Computed values

Calculations on GdBi3O6 [P2/c] with DFT-r2SCAN yield a ΔEf of -1.89 eV atom⁻¹.

Calculations on LaScS3 [Pnma] with DFT-PBE yield a shear modulus μ of 34.5 GPa and an elastic modulus of 89 GPa.

With DFT-PBEsol, we obtain for Ti2FeCu2 [I4/mmm] a ΔEf of -0.22 eV atom⁻¹.

With r2SCAN+rVV10, we obtain for TlSbP2Se6 [P-31c] a volume per atom of 28.0 Å^3/atom.

Calculations on MnAlSi [P4/mmm] with DFT-PBE yield a volume per atom of 12.2 Å^3/atom.

Calculations on K2SnBr6 [Pc] with DFT-HSE06 yield a calculated band gap of 3.08 eV.

With r2SCAN+U, we obtain for Li3V2Si2O10 [Cm] (remark: the magnetic order is undecided) a net magnetic moment μ of 0.00 μB per atom.

Calculations on Pb2NiIrO6 [R3m] with DFT-PBE yield a density of 9.88 g cm⁻³, an energy relative to competing phases of 167 meV atom⁻¹, a cohesive energy of 4.46 eV atom⁻¹ and a density of states at the Fermi level of 0.49 per eV per atom.

With DFT-PBE, we obtain for LiMnVF6 [P312] a calculated band gap of 0.33 eV.

With DFT-r2SCAN, we obtain for rhombohedral lanthanum orthoferrite [R-3c] a ΔEf of -2.78 eV atom⁻¹. Experiment gives LaFeO3 (Pnma) a formation enthalpy of -1374 kJ/mol (298 K).

Calculations on Cs2PdCl6 (cesium hexachloropalladate) [Fm-3m] with r2SCAN+rVV10 yield a density of 3.75 g cm⁻³, an energy relative to competing phases of -77 meV atom⁻¹ and a cohesive energy of 3.07 eV atom⁻¹.

Calculations on CrVO2(CO3) [P-1] with DFT-r2SCAN yield a volume per atom of 9.6 Å^3/atom.